Computed values

hexagonal CdScGe in P6₃mc, hexagonal; SCAN; density of states within about 0.2 eV of the Fermi energy: 0.417 states/eV per atom
TaNi2 in I4/mmm; DFT (PBE); density of states within about 0.2 eV of the Fermi energy: 0.446 states/eV per atom; average Fermi velocity: 4.119 10⁵ m/s
B2 RuGa in Pm-3m, on the lattice of RuAl; DFT (PBE); density of states within about 0.2 eV of the Fermi energy: 0.909 states/eV per atom; average Fermi velocity: 4.724 10⁵ m/s; Hill-averaged shear modulus GH: 100.8 GPa; Young's modulus E in the Hill approximation: 263.3 GPa; C11: 328.0 GPa; C12: 175.9 GPa
damiaoite (In₂Pt); DFT (PBE); density of states within about 0.2 eV of the Fermi energy: 0.397 states/eV per atom; average Fermi velocity: 11.03 10⁵ m/s
face-centered cubic Ti, biaxial ε∥ = +1.6%, (111) plane; DFT (PBEsol); density of states within about 0.2 eV of the Fermi energy: 1.685 states/eV per atom; average Fermi velocity: 3.463 10⁵ m/s; isotropically averaged Drude plasma energy: 5.880 eV; intraband plasma energy for polarisation parallel to the basal plane: 5.925 eV; Drude ħω_p (c-axis component): 5.789 eV; ρ0λ averaged over transport directions: 5.436 10⁻¹⁶ Ω m² [experimental value: unstrained Ti (P63/mmc): plasma energy = 2.52 eV (Drude fit by eye to infrared optical constants)]
C54 TiSi2 in Fddd, at 12 GPa; DFT-LDA; density of states within about 0.2 eV of the Fermi energy: 0.343 states/eV per atom
InTe in Fm-3m, at 8 GPa; PW91; density of states within about 0.2 eV of the Fermi energy: 0.408 states/eV per atom; average Fermi velocity: 11.16 10⁵ m/s
bct In; DFT (PBE); density of states within about 0.2 eV of the Fermi energy: 0.470 states/eV per atom; average Fermi velocity: 14.33 10⁵ m/s; isotropically averaged Drude plasma energy: 10.05 eV; intraband plasma energy for polarisation parallel to the basal plane: 10.13 eV; Drude ħω_p (c-axis component): 9.867 eV; ρ0λ averaged over transport directions: 7.503 10⁻¹⁶ Ω m² [experimental value: plasma energy = 10.9 eV (unrestricted Drude plus two-Lorentz fit)]